First-principles data

AlB₃N₃Sb (Imm2, no. 44); HSE06@PBE; calculated VBM–CBM gap: 1.3 eV
ZnHgBa₂O₄ (P4/mmm, no. 123), -1% (001) biaxial strain; DFT-LDA; calculated VBM–CBM gap: 0.0 eV
BCT-ZnO; HSE06@PBE; calculated VBM–CBM gap: 2.6 eV; vs lab value: ZnO (hexagonal): band gap = 3.2 eV (300 K, direct)
Pb₂Cs₂Cl₃Br₃ (Pmmm, no. 47); HSE03; calculated VBM–CBM gap: 2.1 eV; vs lab value: CsPbBr1.5Cl1.5 (alloy, Pnma): band gap = 2.6 eV (diffuse reflectance)
Bi2FeAlO6 (R3), +3% uniaxial strain along [0001]; PBE0; calculated VBM–CBM gap: 3.9 eV
SnGe (I-4m2, no. 119), at 6 gigapascals; DFT (PBE); calculated VBM–CBM gap: 0.0 eV
ZrS₂, free-standing 2D crystal; HSE06 hybrid DFT; calculated VBM–CBM gap: 2.0 eV
cubic ZnS, -1% (001) biaxial strain; GW (G0W0 from LDA); calculated VBM–CBM gap: 3.4 eV; vs lab value: unstrained ZnS (zinc blende, F-43m): band gap = 3.7 eV
aphthitalite (NaK₃S₂O₈); DFT (PBEsol); calculated VBM–CBM gap: 5.5 eV
TlBiS2 (R-3m); HSE06@PBE; calculated VBM–CBM gap: 0.9 eV; vs lab value: band gap = 0.4 eV
TiMg₂GeO₆ (R3, no. 146); HSE06 hybrid DFT; calculated VBM–CBM gap: 5.1 eV
GaScO₃ (P6₃/mmc, no. 194); DFT-LDA; calculated VBM–CBM gap: 2.5 eV
Hg₂Zn₂S₃Se (Pmm2, no. 25), [100] axis strained by +1.6%, remaining dimensions unchanged; HSE06@PBE; calculated VBM–CBM gap: 1.1 eV
KAg3O2 (P-3m1); HSE06@PBE; calculated VBM–CBM gap: 2.3 eV
Sn₂S₃Se (Pmc2₁, no. 26), [010] axis strained by +2%, remaining dimensions unchanged; HSE06@PBE; calculated VBM–CBM gap: 1.3 eV
AlInN₂ (P3m1, no. 156); DFT (PBEsol); calculated VBM–CBM gap: 1.0 eV; vs lab value: Al0.5In0.5N (alloy, wurtzite, P63mc): optical gap = 2.56 eV (film, sputtered on sapphire, degenerate n-type 10^20-10^21 cm-3, Burstein-Moss shifted)